Calculations on a neutral Sb vacancy in Lu5Ag2Sb [I4/mcm] with r2SCAN+rVV10 yield a ΔM_tot per vacancy of 0.00 μ_B.

Calculations on the (30-31) surface plane of GdHS [#187] with r²SCAN yield a surface energy of 1.12 J m-2.

Calculations on zinc pyrovanadate [#14] with r²SCAN yield a magnetic moment of 0.00 μ_B/atom.

With r2SCAN+rVV10, we obtain for the (0001) surface plane of tin diiodide [#164] a surface energy of 0.10 J m-2.

With r²SCAN, we obtain for FePt2 [#71] a magnetic moment of 1.30 μ_B/atom.

With r2SCAN+U+rVV10, we obtain for the (001) surface plane of K2Cu7Sn2O12 [#12] an ionization energy of 1.44 eV.

Calculations on HgF2·H2O [#14] with r2SCAN+rVV10 yield a magnetic moment of 0.00 μ_B/atom.

Calculations on K3O [#193] with r2SCAN+rVV10 yield a magnetic moment of 0.00 μ_B/atom.

Calculations on Cs2LiGaAs2 [Pmma] with HSE06+D3 yield a ΔH_f of -0.58 eV per atom.

With r2SCAN+U, we obtain for the (10-12) surface plane of NiAl2GeO6 [#164] a surface energy of 1.33 J m-2.

Calculations on CoAlF6 [#225] with r²SCAN yield a maximum local magnetic moment of 3.13 μ_B and a volume magnetization μ_0M of 0.00 T.

Calculations on AgGa5S8 [P-4] with the study of doping limits (r2SCAN+rVV10, against HSE06's band edges) yield a p-type pinning level E_pin − E_VBM of 0.85 eV, an n-type doping limit below the CBM of 0.63 eV and a minimum of the electron and hole doping limits of 0.63 eV.

With r2SCAN+U, we obtain for CoVO3 [#2] a maximum local magnetic moment of 2.53 μ_B, a volume magnetization μ_0M of 0.00 T and a ferromagnetic stabilization energy relative to the lowest competing magnetic order of -24 meV per magnetic atom.

With r2SCAN+rVV10, we obtain for Ba2ScInSe5 [#36] a ρ_calc of 5.32 g/cm^3, a signed distance to the hull of all other phases (positive above) of 2 meV/atom and an E_coh per atom of 4.60 eV per atom.

With GGA-PBEsol, we obtain for the (11-24) surface plane of BaCuGe [#194] a WF of 3.02 eV.

Calculations on (NO2)8(IF6)(PF6)7 [#65] with HSE06+D3 yield a volume of 12.8 Å³ per atom.

Calculations on interstitial H in K3Fe2Co10As36 [P1] with r²SCAN yield an interstitial hydrogen binding energy of -1.03 eV, a lattice volume expansion due to a single hydrogen interstitial of 5.2 Å^3 and a Δμ_tot of the cell upon incorporation of a single H atom of 1.25 μ_B.

Calculations on KUVO6 [#14] with r²SCAN yield a computed minimum direct energy gap of 2.38 eV.

With an estimate of Ce³⁺'s light (PBEsol ΔSCF and a learned potential's force constants), we obtain for Ba4SrH4(CN2)3 [#166] an estimated ΔE_Stokes(Ce³⁺) of 0.33 eV and an estimated FWHM of each of the two Ce³⁺ emission bands at 300 K of 234 meV.

With r2SCAN+rVV10, we obtain for the (210) surface plane of zirconium tungstate [#198] (remark: a learned potential puts a cut that couldn't be used 0.22 J/m² lower) a semilocal EA of 4.44 eV and an ionization energy (IE) calculated with a semilocal XC functional of 8.60 eV.

With r²SCAN, we obtain for CsTa8B2Te8 [P4/m] a Wulff shape flatness of 1 and an elongation of the Wulff polyhedron of 12.69.

With r2SCAN+U, we obtain for LiFeVO4 [Cmcm] a ΔH_f of -2.21 eV per atom.

Calculations on the (0001) surface plane of Mg3MoO6 [#146] with r²SCAN yield a surface energy of 0.97 J m-2.

With r2SCAN+rVV10, we obtain for 1T-HfTe2 [P-3m1] a magnetic moment of 0.00 μ_B/atom.